Computed values

1. body-centered cubic elemental sodium: DFT (r2SCAN) longitudinal speed of sound 3.47 km/s, transverse speed of sound 1.79 km/s, Debye temperature 169 K; vs experiment: longitudinal speed of sound 3310 m/s (bcc), transverse speed of sound 1.7 km/s (293 K), Debye temperature 158 K (low temperature limit)
2. orthorhombic Fe<sub>2</sub>CuS<sub>3</sub>: hybrid DFT (HSE06) lattice constant a 6.313 Å, lattice constant b 11.223 Å, lattice constant c 6.542 Å; vs experiment: a = 6.23, b = 11.12, c = 6.46 Å (diffraction, on the paper's own axes)
3. gadolinium gallium garnet (GGG): r2SCAN+D3 isotropic shear modulus 87.5 GPa, isotropic Young's modulus 226 GPa, isotropic Poisson's ratio 0.288, elastic constant C11 290 GPa, elastic constant C12 121 GPa, elastic constant C13 121 GPa; vs experiment: shear modulus 88.25 GPa (garnet, single crystal, 298 K, Hill average of single-crystal constants, adiabatic, ultrasonic pulse), Young's modulus 222 GPa (garnet), Poisson's ratio 0.281 (garnet, single crystal, 298 K, Hill average of single-crystal constants, adiabatic, ultrasonic pulse), C11 285.9 GPa (garnet, single crystal, 293 K, sample labelled [110]), C12 114.9 GPa (garnet, single crystal, 293 K)
4. delta′-LiAl3 (space group Pm-3m): RPBE formation energy -0.1 eV per atom
5. C15 Rh<sub>2</sub>Gd: DFT (LDA) volume 17 Å³ per atom
6. SnNiCu<sub>2</sub> (space group #225): DFT (r2SCAN) volume 13 Å³ per atom; vs experiment: volume 13.26 Å³/atom (diffraction)
7. alpha-NiS (space group P63/mmc): PBE0 volume 15 Å³ per atom; vs experiment: volume 13.60 Å³/atom (diffraction)
8. spinel cadmium thiochromite: optB88-vdW volume 20 Å³ per atom; vs experiment: volume 19.05 Å³/atom (diffraction)
9. double perovskite strontium yttrium tantalate: DFT (r2SCAN) electronic permittivity 4.03
10. spinel zinc thiochromite (space group #227): r2SCAN+D4 (remark: the highest of several; with HSE06's ε∞) LO phonon at Γ 400 cm⁻¹
11. cubic Laves phase Co<sub>2</sub>Zr: rVV10 formation energy -0.3 eV per atom; vs experiment: formation enthalpy -107 kJ/mol (298 K, direct synthesis calorimetry)
12. BaZnF<sub>4</sub> (barium zinc fluoride) (space group #36): r2SCANh isotropic shear modulus 28.2 GPa, isotropic Young's modulus 73.5 GPa, isotropic Poisson's ratio 0.305, elastic constant C11 142 GPa, elastic constant C12 44.8 GPa, elastic constant C13 68.6 GPa